[DFT-LDA] A15 V3Si in Pm-3n: cell volume per atom = 12.3 A^3/atom [experiment: volume 13.30 Å³/atom (diffraction)]
[PET-OMat-S (machine-learned potential)] CaCdSb in P6̄2m, #189: cell volume per atom = 28.5 A^3/atom
[r²SCAN+rVV10] VCr₂AlO₆ in R3, #146 (remark: not the ground state): total magnetic moment per atom = 0.80 μB per atom
[DFT (PBEsol)] Hf₃TiS₈, sheet, in the Hf₃TiSe₈ lattice: ionisation energy = 6.38 eV